Computed values

Formula	Space group	System	expt.	Method	Remark	Result
Ir3Se2Br5	P-1	-	-	r2SCAN+D4	-	net magnetization 0.00 μB/atom
Mn6Fe3Se10	C222	transition: Curie	-	r2SCAN linear response, Monte Carlo	-	T_C (linear response) 415 K
Tl2Au4Se3	Pmmn	-	-	r2SCAN+rVV10	-	mass density 10.58 g/cc; formation energy ΔE_cp relative to the most competing phases -9 meV per atom; E_coh 3.36 eV per atom
Y2FeIr3	R-3m	-	-	r2SCAN	-	mass density 12.81 g/cc; formation energy ΔE_cp relative to the most competing phases -24 meV per atom; E_coh 6.49 eV per atom; Fermi-level density of states 0.49 per eV per atom
MnFe4Rh2	I4/mmm	-	-	r2SCAN	-	atomic volume 12.9 A^3/atom
Na2Mn(SO4)F2	P21/m	-	-	r2SCAN	-	net magnetization 0.00 μB/atom
VRh2Zn	I4/mmm	-	-	r2SCAN	-	ΔE_f -0.51 eV per atom
MnFeO2(OH)2	P1	-	-	r2SCAN+U+rVV10	the magnetic order is undecided	highest magnetic moment on any atom 3.96 Bohr magnetons; magnetization 0.00 T; energy of the lowest non-ferromagnetic order relative to the ferromagnetic state -99 meV per magnetic atom
FeNbI6	C2	-	-	r2SCAN+U	-	mass density 5.47 g/cc; formation energy ΔE_cp relative to the most competing phases 105 meV per atom; Fermi-level density of states 0.26 per eV per atom
ScBC	P63/mmc	-	-	r2SCAN, fully quasi-harmonic	-	r2SCAN full-QHA average linear CTE at room temperature 6.0 ppm/K
N3S3F3	R-3	-	-	r2SCAN+D4	-	atomic volume 15.2 A^3/atom
BaB2O3F2	Pnc2	-	-	HSE06	-	calculated min. direct gap 8.93 eV
CuMnF5	C2/c	-	-	r2SCAN	-	highest magnetic moment on any atom 3.15 Bohr magnetons; magnetization 0.40 T; magnitude of the spin polarisation P at the Fermi energy 100 %; energy of the lowest non-ferromagnetic order relative to the ferromagnetic state -70.3 meV per magnetic atom
Ni3TeO6	P1	-	Ni3TeO6 (R3): formation enthalpy -1265 kJ/mol (powder, 298 K, transpiration vapour pressure)	r2SCAN+U	-	ΔE_f -1.23 eV per atom
Na(BF4)Ne	Pc	-	-	r2SCAN	-	ΔE_f -2.68 eV per atom
Sr3MnAsF5	P4/nmm	-	-	r2SCAN+U	-	mass density 4.58 g/cc